First-principles data

| compound | space group | case | functional | result | experiment |
|---|---|---|---|---|---|
| ordered Rh2ZnSn0.5Ge0.5 | P4/mmm, #123 | Sn-119 Moessbauer spectrometry | DFT (r2SCAN) | Sn isomer shift relative to CaSnO3 or SnO2 1.21 mm/s; Sn quadrupole splitting 0.43 mm/s; electric field gradient (EFG) Vzz at tin nuclei -5.14 ×10²¹ V/m²; Sn-site field-gradient asymmetry parameter 0.00 | - |
| Sr3Pt2Al9 | Immm | - | DFT (r2SCAN) | absorptive part of the interband relative permittivity at 3 eV 13; absorptive part of the interband relative permittivity at 5 eV 5.9 | - |
| YMgPt4Ga2 | R-3m | - | DFT (r2SCAN) | Ga 4p electron count per atom (filled states) 2.4; centre of gravity of the occupied Ga 4p states with respect to the Fermi energy -3.95 eV | - |
| Mg4Sb2O9 | P-3c1, #165 | - | hybrid DFT (HSE06) | calculated direct gap Eg^dir 4.86 eV; calculated E_gap with SO coupling 4.83 eV; calculated direct gap Eg,dir with spin-orbit coupling included 4.85 eV | - |
| LaAgO3 | Pbcm, #57 | - | DFT (r2SCAN) | electron DOS mass mde 7.9 mₑ; conduction band effective density of states Nc at 300 K 5.6e+20 cm⁻³; energy separation between the two lowest conduction bands 0.00 eV; effective mass of holes 2.3 mₑ; hole DOS effective mass 4.6 mₑ; effective valence band density of states (300 K) 2.4e+20 cm⁻³ | - |
| TiCo5 | Cmmm | - | DFT (r2SCAN) | absorptive part of the interband relative permittivity at 3 eV 25; absorptive part of the interband relative permittivity at 5 eV 6.6 | - |
| Nd2S3 | Pnma, #62 | - | DFT (r2SCAN) | electron band mass 0.41 mₑ | - |
| ScZrGa4 | Imm2 | - | DFT (r2SCAN) | formation enthalpy -0.63 eV atom⁻¹ | - |
| Y2Ir2In | Immm, #71 | - | DFT (r2SCAN) | real part of the relative permittivity at 633 nm 2.7; ε2 at 633 nm 14 | - |
| VCoNi | Cmcm, #63 | - | DFT (r2SCAN) | real part of the relative permittivity at 633 nm 11; ε2 at 633 nm 46 | - |
| BaLaMg2Ru | P4/mmm, #123 | - | DFT (r2SCAN) | 5d-projected local density of states at the Fermi level per eV per barium atom 1.20; 5d-projected local density of states at the Fermi level per eV per lanthanum atom 0.82; 4f-projected local density of states at the Fermi level per eV per lanthanum atom 0.17; 4d-projected local density of states at the Fermi level per eV per ruthenium atom 0.59 | - |
| LaScIr | Pnma, #62 | - | DFT (r2SCAN) | shortest Sc–Ir distance 2.63 angstrom; shortest La–Ir distance 2.70 angstrom | - |
| Sr2LaNbO6 | C2/m, #12 | - | r²SCAN shifted to the HSE06 gap | static index of refraction (electronic only) 2.02; optical dielectric constant 4.07; index of refraction at 589 nm 2.06; Δn (long-wavelength limit) 0.029; optical anisotropy Δn (589 nm) 0.033; Abbe number (νd) 31 | - |
| RhPt6Al | P4/mmm, #123 | - | DFT (r2SCAN) | shortest Pt–Al distance 2.74 angstrom; dNN(Pt–Pt) 2.74 angstrom; shortest Rh–Pt distance 2.76 angstrom | - |
| Sr3ScHf2As6 | C2/m, #12 | - | r²SCAN+rVV10 | absorptive part of the interband relative permittivity at 3 eV 5.9; absorptive part of the interband relative permittivity at 5 eV 9.4 | - |
| Cs3TlCd2Br8 | P-3m1, #164 | - | r²SCAN+rVV10 | electric field gradient (EFG) Vzz at thallium nuclei -6.35 ×10²¹ V/m²; Tl-site field-gradient asymmetry parameter 0.00; electric field gradient (EFG) Vzz at cadmium nuclei -7.48 ×10²¹ V/m²; Cd-site field-gradient asymmetry parameter 0.00 | - |
| Y2AuSn3 | Fmmm | - | DFT (r2SCAN) | electronic density of states N(EF) with SO coupling 0.43 per eV per atom | - |
| C5H6O3 | P21/c | - | r²SCAN+rVV10 | formation enthalpy -0.45 eV atom⁻¹ | - |
| La4InTe2Se | P2/m | - | r²SCAN+rVV10 | elastic tensor component C11 93.4 GPa; elastic tensor component C12 33.8 GPa; elastic tensor component C13 42.8 GPa; elastic tensor component C22 84.4 GPa; elastic tensor component C23 50.1 GPa; elastic tensor component C33 80.7 GPa | - |
| CoNi2 | Cmcm | - | r²SCAN + SOC | orbital contribution to the Co magnetic moment with spins oriented along the a axis 0.078 μ_B; Co orbital moment for magnetization along the b axis 0.076 μ_B | - |
| LaRhGa3 | Cmcm, #63 | - | DFT (r2SCAN) | density of states at the Fermi energy 0.32 per eV per atom | - |
| V2OF5 | P1, #1 | - | r²SCAN+U | E_VBM − E_VBM(opposite spin) 2.82 eV; conduction band edge splitting ΔEc between spin channels 1.06 eV | - |
| Ti6CTe | R-3m | - | DFT (r2SCAN) | plasma energy 2.56 eV; RMS Fermi velocity 2.54 ×10⁵ m/s; figure of merit ρ0λ 20.4 ×10⁻¹⁶ Ω m²; smallest principal plasma frequency 2.41 eV; ωp,max 2.85 eV; best-axis ρλ 15.7 ×10⁻¹⁶ Ω m² | - |
| La2Pd2Zn3 | C2/m, #12 | - | DFT (r2SCAN) | absolute value of eQV_zz/h at the palladium nucleus 225 MHz; highest Pd NQR frequency 65.3 MHz | - |
| YAcFe2O6 | Cm, #8 | - | r²SCAN+U shifted to the HSE06 gap | nb(589 nm) 2.27; n(589 nm) at 67° from c 2.28; refractive index for 589 nm light polarised at an angle of 22° to the a-axis 2.30 | - |
| V3W6Mo | P-1, #2 | - | DFT (r2SCAN) | ⟨q_Bader⟩(V) 0.72 e; ⟨q_Bader⟩(W) -0.36 e; ⟨q_Bader⟩(Mo) 0.01 e | - |
| Ba2AgIrO6 | Fm-3m, #225 | - | DFT (r2SCAN) | plasma energy 2.85 eV; RMS Fermi velocity 2.70 ×10⁵ m/s; figure of merit ρ0λ 24.9 ×10⁻¹⁶ Ω m²; spin polarisation of the current -84 % | - |
| NaAgHgCl4 | Imma, #74 | - | r²SCAN+rVV10 | energy above the hull (EAH) 24 meV/atom; cohesive energy Ec 2.61 eV atom⁻¹; mass density 4.84 g/cm³; formation energy with SOC -1.139 eV atom⁻¹ | - |
| FeNi | Fd-3m, #227 | - | DFT (r2SCAN) | atomic volume 11.2 Å³/atom | FeNi (P4/mmm): volume 11.49 Å³/atom (diffraction) |
| Zn3Co2Al4O12 | C2/m, #12 | - | r²SCAN+U | formation enthalpy -2.47 eV atom⁻¹ | - |
| Hf4Co4Si7 | I4/mmm, #139 | - | DFT (r2SCAN) | electronic density of states N(EF) with SO coupling 0.34 per eV per atom; cohesive energy per atom with spin-orbit coupling (SOC) 5.75 eV atom⁻¹ | - |
| Rb3HSe2O8 | C2/c | - | DFT (r2SCAN) | elastic tensor component C44 14.5 GPa; elastic tensor component C55 13.6 GPa; elastic tensor component C66 10.4 GPa; elastic tensor component C15 0.6 GPa; elastic tensor component C25 5.4 GPa; elastic tensor component C35 -1.2 GPa | - |